DFT results

| formula | symmetry | case | functional | remark | result | experiment |
|---|---|---|---|---|---|---|
| AgBC4N4 | P-43m, #215 | Zn_Ag defect, 14.3% Zn-doped | r2SCAN | - | lattice parameter a 5.689 angstrom; average nearest-neighbor distance at the 4-coordinate dopant site 1.947 angstrom; per-atom volume change ΔV/V_0 -2.831 % | - |
| MnPd12Au3 | P4/mmm, #123 | Cu_Pd defect (site 5 of 5), 1 of 24 replaced | r2SCAN | - | lattice parameter a 3.927 angstrom; c lattice constant 15.86 angstrom; average nearest-neighbor distance at the 12-coordinate dopant site 2.771 angstrom; per-atom volume change ΔV/V_0 -0.629 % | - |
| Cu4I3Cl | P-42m, #111 | S_I defect (site 1 of 2), with 16.7% sulfur and -1% equibiaxial strain parallel to (001) in the ordered crystal's frame | PBEsol | - | lattice parameter a 5.733 angstrom; average nearest-neighbor distance at the 4-coordinate dopant site 2.184 angstrom; per-atom volume change ΔV/V_0 -3.910 % | - |
| WGeSi | Fmm2, #42 | Ga_Si defect (site 2 of 3), 1 of 12 replaced | r2SCAN | - | lattice parameter a 4.621 angstrom; b lattice parameter 4.621 angstrom; c lattice constant 24.10 angstrom; average nearest-neighbor distance at the 10-coordinate dopant site 2.686 angstrom; per-atom volume change ΔV/V_0 0.418 % | - |
| LuScTa2O8 | P2 | - | r2SCAN | - | lattice parameter a 4.919 angstrom; b lattice parameter 5.714 angstrom; c lattice constant 5.180 angstrom | - |
| FeRh4Si2 | R-3m, #166 | Ni_Fe defect, 1 of 4 replaced | r2SCAN | - | lattice parameter a 4.059 angstrom; c lattice constant 19.95 angstrom; average nearest-neighbor distance at the 8-coordinate dopant site 2.487 angstrom; per-atom volume change ΔV/V_0 -0.534 % | - |
| In3GaAs4 | P3m1, #156 | Ge_Ga defect, 1 of 4 replaced | r2SCAN | - | lattice parameter a 4.257 angstrom; c lattice constant 13.91 angstrom; average nearest-neighbor distance at the 4-coordinate dopant site 2.574 angstrom; per-atom volume change ΔV/V_0 0.707 % | - |
| BaSn5Te6 | C2/m, #12 | - | r2SCAN | - | lattice parameter a 8.028 angstrom; b lattice parameter 13.77 angstrom; c lattice constant 7.952 angstrom; mass density 5.990 g cm⁻³; average distance from each atom to its closest neighbor 3.140 angstrom; β (conventional cell) 109.3 deg | - |
| Co7Pt | Fm-3m, #225 | Fe_Co defect (next to 12 Co), 1 of 28 replaced | r2SCAN | - | lattice parameter a 7.188 angstrom; average nearest-neighbor distance at the 12-coordinate dopant site 2.558 angstrom; per-atom volume change ΔV/V_0 0.299 % | - |
| MgZn3STe3 | Amm2, #38 | Br_S defect, 1 of 4 replaced | r2SCAN | - | lattice parameter a 4.346 angstrom; b lattice parameter 8.573 angstrom; c lattice constant 12.18 angstrom; average nearest-neighbor distance at the 4-coordinate dopant site 2.905 angstrom; per-atom volume change ΔV/V_0 3.507 % | - |
| La2PdNiSb2 | P-6m2 | - | r2SCAN | - | lattice parameter a 4.531 angstrom; c lattice constant 8.350 angstrom; mass density 7.679 g cm⁻³; average distance from each atom to its closest neighbor 2.855 angstrom; separation of the closest pair of atoms 2.616 angstrom | - |
| Ba2Mg2Ga | P-1, #2 | - | r2SCAN | - | lattice parameter a 7.102 angstrom; b lattice parameter 7.106 angstrom; c lattice constant 8.027 angstrom | - |
| 3R-Lu2CCl2 | - | - | HSE06+D3 | - | lattice parameter a 3.604 angstrom; c lattice constant 27.64 angstrom; mass density 6.934 g cm⁻³; average distance from each atom to its closest neighbor 2.552 angstrom; average layer spacing d_avg 9.214 angstrom | a = 3.602, c = 27.16 Å (3-layer polytype, X-ray diffraction) |
| Co2Al2Si | P-3m1, #164 | Pb_Al defect, 1 of 12 replaced | r2SCAN | - | lattice parameter a 3.881 angstrom; c lattice constant 4.973 angstrom; average nearest-neighbor distance at the 11-coordinate dopant site 2.754 angstrom; per-atom volume change ΔV/V_0 2.409 % | - |
| In3Bi3Se8 | R-3m, #166 | Si_Bi defect, 1 of 6 replaced | r2SCAN | - | lattice parameter a 8.420 angstrom; c lattice constant 20.35 angstrom; average nearest-neighbor distance at the 6-coordinate dopant site 2.749 angstrom; per-atom volume change ΔV/V_0 -3.198 % | - |
| TaNb2WTe8 | Imm2, #44 | - | r2SCAN+rVV10 | - | lattice parameter a 3.664 angstrom; b lattice parameter 27.46 angstrom; c lattice constant 6.335 angstrom; mass density 8.187 g cm⁻³; average distance from each atom to its closest neighbor 2.766 angstrom; average distance from Nb to its 6 nearest neighbors 2.793 angstrom | - |
| antiperovskite La3InN | Pm-3m | C substituting for N, 12.5% C | r2SCAN | - | lattice parameter a 5.152 angstrom; average nearest-neighbor distance at the 6-coordinate dopant site 2.586 angstrom; per-atom volume change ΔV/V_0 0.842 % | - |
| Mn4Co8Ga3Al | R-3m | - | PBEsol | - | lattice parameter a 3.982 angstrom; c lattice constant 39.02 angstrom | - |
| Fe13Ge3 | Pm-3m, #221 | Mo_Ge defect, 1 of 6 replaced | r2SCAN | doubtful | lattice parameter a 5.776 angstrom; average nearest-neighbor distance at the 8-coordinate dopant site 2.517 angstrom; per-atom volume change ΔV/V_0 0.530 % | - |
| Cs2MgH4 | I4/mmm, #139 | - | r2SCAN | - | lattice parameter a 4.293 angstrom; c lattice constant 14.85 angstrom | a = 4.326, c = 14.76 Å (X-ray and neutron powder diffraction at ambient conditions) |
| Ti4Fe3Pd | P4/mmm | - | r2SCAN | doubtful | lattice parameter a 4.284 angstrom; c lattice constant 6.121 angstrom | - |
| A15 V3Sn | - | Sc_Sn defect, 1 of 8 replaced | r2SCAN | - | lattice parameter a 4.937 angstrom; average nearest-neighbor distance at the 12-coordinate dopant site 2.762 angstrom; per-atom volume change ΔV/V_0 0.137 % | - |
| InAl5P2Sb4 | P1, #1 | - | r2SCAN | - | lattice parameter a 4.237 angstrom; b lattice parameter 8.510 angstrom; c lattice constant 9.509 angstrom | - |
| NaAg2TlSe2 | P-3m1, #164 | As_Se defect, 1 of 18 replaced | r2SCAN | - | lattice parameter a 4.481 angstrom; c lattice constant 8.397 angstrom; average nearest-neighbor distance at the 3-coordinate dopant site 2.553 angstrom; per-atom volume change ΔV/V_0 -0.401 % | - |
| alpha-La2W2O9 | - | Rh_W defect (6-fold site), 1 of 4 replaced | HSE06 | - | lattice parameter a 6.994 angstrom; b lattice parameter 7.385 angstrom; c lattice constant 7.295 angstrom; average nearest-neighbor distance at the 6-coordinate dopant site 1.924 angstrom; per-atom volume change ΔV/V_0 -0.221 % | - |
| PtNiO2 | - | slab cut parallel to the (11-20) plane, approximately 7 Å thick, indexed in the unit cell of the ordered structure | PBEsol | not the ground state | lattice parameter a 4.932 angstrom; b lattice parameter 6.176 angstrom; average distance from each atom to its closest neighbor 1.911 angstrom; thickness d from the bottommost to the topmost atom 5.673 angstrom | - |
| chalcopyrite CuGaSe2 | - | Re_Cu defect, 1 of 8 replaced | r2SCAN | - | lattice parameter a 5.653 angstrom; c lattice constant 11.12 angstrom; average nearest-neighbor distance at the 4-coordinate dopant site 2.376 angstrom; per-atom volume change ΔV/V_0 1.814 % | - |
| SrCo2Zn3 | P6/mmm, #191 | - | r2SCAN | - | lattice parameter a 5.461 angstrom; c lattice constant 3.860 angstrom | - |
| LiFeCl4 | I-4, #82 | Pb_Li defect, 1 of 5 replaced | r2SCAN | - | lattice parameter a 5.543 angstrom; c lattice constant 10.75 angstrom; average nearest-neighbor distance at the 4-coordinate dopant site 2.783 angstrom; per-atom volume change ΔV/V_0 4.336 % | - |
| Ni2Si | P-62m, #189 | - | r2SCAN | - | lattice parameter a 6.377 angstrom; c lattice constant 2.735 angstrom | - |
| Hf2Ti3CN4 | I4mm, #107 | - | r2SCAN | - | lattice parameter a 3.102 angstrom; c lattice constant 22.01 angstrom; mass density 8.914 g cm⁻³; average distance from each atom to its closest neighbor 2.122 angstrom; separation of the closest pair of atoms 2.047 angstrom | - |
| BaGa3Al4 | P4/mmm, #123 | Si_Ga defect (8-fold site), 1 of 24 replaced | r2SCAN | - | lattice parameter a 4.579 angstrom; c lattice constant 8.007 angstrom; average nearest-neighbor distance at the 8-coordinate dopant site 2.647 angstrom; per-atom volume change ΔV/V_0 -0.129 % | - |